Simulation summary

compound	space group	system	theory	remark	result	experiment
triclinic CaSc2SnO6	P-1, #2	-	PBE	-	volume 13 Å³ per atom	-
Li9MoTc7O32	Amm2	-	HSE06	-	calculated band gap 4.1 eV	-
cubic K4Sn	Im-3m, #229	-	r2SCAN+rVV10	-	formation energy -0.1 eV per atom	-
KNiCrF6	F-43m	double counting: following, kelvin: 600	PBEsol+DMFT at 600 K	-	magnetic ions' share of the states at the poorer edge of the gap by DMFT, taken as 0 if there is no gap or a wide band sets it 83 %	-
orthorhombic RaHgSe2	Pmc21, #26	-	a Pourbaix diagram (r2SCAN+rVV10, with tabulated energies of ions and oxides)	-	largest share of its atoms other than O and H that dissolve or leave as gas at pH 7 from −0.7 to 0.7 V 75 %; volume of the solids with oxygen that it turns into where it is least stable at pH 7 from −0.7 to 0.7 V, over its own 0.0; largest driving force to decompose in water at pH 7 from −0.7 to 0.7 V 0.60 eV per atom	-
tetragonal LuCo2Ge2	I4/mmm, #139	-	r2SCAN	-	formation energy -0.5 eV per atom	-
K4PdP2S8	P-1	-	HSE06	-	calculated least direct gap 2.82 eV	-
tetragonal Ra2BaBr6	I4/mmm, #139	-	HSE06	-	calculated least direct gap 5.74 eV	-
trigonal GdAl2Si2	P-3m1, #164	-	PBE	-	density 4.35 g/cm³; energy above competing phases -5 meV/atom; cohesive energy 4.32 eV/atom; states at Fermi level 0.43 per eV per atom	-
monoclinic CsNaCoO3	P21, #4	-	r2SCAN+rVV10	-	density 4.36 g/cm³; energy above competing phases 38 meV/atom; cohesive energy 4.06 eV/atom	-
orthorhombic Li2MnCl4	Imma, #74	-	r2SCAN+U	-	density 2.43 g/cm³; energy above competing phases -5 meV/atom	-
cubic Li2CrO4	Fd-3m, #227	-	r2SCAN	-	bulk modulus 78 GPa; shear modulus 44 GPa; Young's modulus 110 GPa	-
rhombohedral NiMnAl2O6	R3, #146	-	r2SCAN+U	-	volume 9 Å³ per atom	-
orthorhombic Rb2PdP2	Cmcm, #63	-	r2SCAN	-	volume 29 Å³ per atom	-
rhombohedral LuYBi2	R-3m, #166	-	PBE	-	volume 31 Å³ per atom	-
tetragonal TmOBr	P4/mmm, #123	-	r2SCAN	4f moments left out	magnetic moment 0.0 μB per atom	-
rhombohedral NaZnScF6	R3, #146	-	r2SCAN	-	formation energy -3.4 eV per atom	-
Li4CuAlSe4	P-1	-	HSE06	-	calculated least direct gap 3.29 eV	-
FeTiO3	P1	-	HSE06	-	band gap by HSE06 1.79 eV	-
tetragonal Rb2VF6	I4/mmm, #139	-	PBE	-	density 3.30 g/cm³; energy above competing phases -34 meV/atom; cohesive energy 4.49 eV/atom	-
Ra2FeO4	C2/m	-	r2SCAN	-	mass that the first step gives off as O2 1.4 %	-
ZnAl2S4	Fd-3m	-	r2SCAN	-	shear modulus 51 GPa; Young's modulus 129 GPa	-
cubic SiCCl4F4	P-43m, #215	-	r2SCAN+rVV10	-	volume 22 Å³ per atom	-
hexagonal BaZnSn	P63/mmc, #194	-	the RPA on formation and cohesion (on PBEsol's orbitals)	-	cohesive energy by the RPA 2.60 eV per atom	-
triclinic Sn2C8(P2O7)	P1, #1	-	r2SCAN+rVV10	-	volume 15 Å³ per atom	-
Sc2TeI2	R-3m	-	r2SCAN+rVV10	-	formation energy -1.3 eV per atom	-
tetragonal LaAsO4	I41/amd, #141	-	r2SCAN	-	magnetic moment 0.0 μB per atom	-
orthorhombic Zr3Co	Pnma, #62	-	PBEsol	-	volume 19 Å³ per atom	Zr3Co (Cmcm): volume 19.83 Å³/atom (diffraction)
monoclinic Li9La2Ge4	C2/m, #12	spin polarisation off	r2SCAN+rVV10	-	formation energy -0.4 eV per atom	-
orthorhombic Li3(CN2)(N3)	Cmcm, #63	-	r2SCAN	-	calculated band gap 3.5 eV	-
monoclinic La4Fe3O12	C2, #5	-	r2SCAN+U	-	volume 14 Å³ per atom	-
cubic Rb2AgCrF6	Fm-3m, #225	-	r2SCAN+U	-	formation energy -2.8 eV per atom	-